rVV10 predicts that hexagonal InAl3Te4 [P63mc] (remark: without LO-TO splitting) has a highest zone-center phonon of 414 cm⁻¹.
PET-OMat-S (machine-learned potential) predicts that monoclinic Ca4Pt [P2/m] (remark: without LO-TO splitting) has a highest zone-center phonon of 199 cm⁻¹.
r²SCAN gives tetragonal NaLiSrSiO4 [I-4] (-3% biaxial strain in the (001) plane, other dimensions held) (remark: without LO-TO splitting) a highest zone-center phonon of 914 cm⁻¹.
PBEsol gives rhombohedral MgCd4Te5 [R3m] (+1.5% uniaxial strain along [1-100]) (remark: without LO-TO splitting) a highest zone-center phonon of 259 cm⁻¹.
PBEsol predicts that rhombohedral AlB3Sb4 [R3m] (remark: without LO-TO splitting) has a highest zone-center phonon of 587 cm⁻¹.
rVV10 predicts that tetragonal SNF [P-421c] (at 2 GPa) (remark: without LO-TO splitting) has a highest zone-center phonon of 1099 cm⁻¹.
PBEsol gives InAl3Sb4 [I-42m] (+2% biaxial strain in the (100) plane, other dimensions held) (remark: without LO-TO splitting) a highest zone-center phonon of 308 cm⁻¹.
PET-OMat-S (machine-learned potential) gives tetragonal MgWO4 [I41/a] (remark: without LO-TO splitting) a highest zone-center phonon of 840 cm⁻¹. When MgWO4 (wolframite, P2/c) is measured, the highest zone-centre phonon is 916.8 cm⁻¹ (single crystal, Raman scattering).
HSEsol gives tetragonal PdNiSn4 [P4/mmm] (at 2 GPa) (remark: without LO-TO splitting) a highest zone-center phonon of 189 cm⁻¹.
PBEsol gives rhombohedral Al5As2P3 [R3m] (+1.5% biaxial strain in the (0001) plane) (remark: without LO-TO splitting) a highest zone-center phonon of 446 cm⁻¹.
r²SCAN gives monoclinic NaYAs2O7 [C2] (+2% uniaxial strain along [100], other dimensions held) (remark: without LO-TO splitting) a highest zone-center phonon of 910 cm⁻¹.
PBEsol gives orthorhombic Cd2Be2S3Se [Pmm2] (remark: without LO-TO splitting) a highest zone-center phonon of 556 cm⁻¹.
SevenNet-l3i5 (machine-learned potential) gives tetragonal Pt5GaP [P4/mmm] (-4.5% uniaxial strain along [110], other dimensions held) (remark: without LO-TO splitting) a highest zone-center phonon of 368 cm⁻¹.
PET-OMat-S (machine-learned potential) gives hexagonal Ta2GaB [P63/mmc] (remark: without LO-TO splitting) a highest zone-center phonon of 687 cm⁻¹.
PBEsol gives rhombohedral Mg2Pb3 [R-3m] (remark: without LO-TO splitting) a highest zone-center phonon of 195 cm⁻¹.
PET-MAD-S 1.6 (machine-learned potential) gives hexagonal SrMgAl4 [P6/mmm] (remark: without LO-TO splitting) a highest zone-center phonon of 316 cm⁻¹.
PET-MAD-S 1.6 (machine-learned potential) predicts that delafossite CuInO2 (+3.6% shear strain between [11-20] and [1-100]) (remark: without LO-TO splitting) has a highest zone-center phonon of 660 cm⁻¹. In experiments on unstrained CuInO2 (3-layer polytype, R-3m), the highest zone-centre phonon is 678 cm⁻¹ (powder, Raman).
PBEsol gives tetragonal YPd6Sb [P4/mmm] (remark: without LO-TO splitting) a highest zone-center phonon of 200 cm⁻¹.
SOGGA gives tetragonal BaTiO3 [P4mm] (-1.6% biaxial strain in the (110) plane) (remark: without LO-TO splitting) a highest zone-center phonon of 498 cm⁻¹. In the lab, unstrained BaTiO3 (P4mm) shows a highest zone-centre phonon of 515 cm⁻¹ (single crystal, Raman).
r²SCAN gives rhombohedral Sn3C [R-3m] (remark: without LO-TO splitting) a highest zone-center phonon of 590 cm⁻¹.
PBEsol+D3(BJ)-ATM predicts that orthorhombic CdBe3S3Se [Pmm2] (remark: without LO-TO splitting) has a highest zone-center phonon of 626 cm⁻¹.
PET-OMat-S (machine-learned potential) predicts that tetragonal Ru2Ni [I4/mmm] (remark: without LO-TO splitting) has a highest zone-center phonon of 245 cm⁻¹.
MACE-MPA-0 (machine-learned potential) gives tetragonal AlPSe4 [I-4] (remark: without LO-TO splitting) a highest zone-center phonon of 364 cm⁻¹.
SevenNet-0 (machine-learned potential) gives B20 RuGe [P213] (remark: without LO-TO splitting) a highest zone-center phonon of 222 cm⁻¹.
PET-OMat-S (machine-learned potential) gives YCu4Ag [F-43m] (remark: without LO-TO splitting) a highest zone-center phonon of 266 cm⁻¹.
PBEsol gives YScCu2O2S2 [P4mm] (remark: without LO-TO splitting) a highest zone-center phonon of 559 cm⁻¹.
HSEsol+SOC predicts that chalcopyrite ZnGeP2 [I-42d] (-1% biaxial strain in the (110) plane) (remark: without LO-TO splitting) has a highest zone-center phonon of 418 cm⁻¹. Measurements on unstrained ZnGeP2 (I-42d) find a highest zone-centre phonon of 399 cm⁻¹ (optical phonon spectroscopy).
PBEsol gives orthorhombic HfTi2Fe3Al6 [Imm2] (on the lattice of HfTi2Ru3Al6) (remark: without LO-TO splitting) a highest zone-center phonon of 380 cm⁻¹.
HSE06 predicts that orthorhombic Fe2GaB2 [Cmmm] (remark: without LO-TO splitting) has a highest zone-center phonon of 904 cm⁻¹.
SevenNet-0 (machine-learned potential) gives hexagonal BaAl2Sn3 [P6/mmm] (remark: without LO-TO splitting) a highest zone-center phonon of 214 cm⁻¹.
PBEsol gives MnCo2Al [Fm-3m] (remark: without LO-TO splitting) a highest zone-center phonon of 359 cm⁻¹.
r2SCAN+D3(BJ) predicts that tungstenite (WS2) [P63/mmc] (+0.75% uniaxial strain along [11-20]) (remark: without LO-TO splitting) has a highest zone-center phonon of 442 cm⁻¹. As measured, unstrained WS2 (P63/mmc) has a highest zone-centre phonon of 438.3 cm⁻¹ (powder, 300 K, infrared reflectance).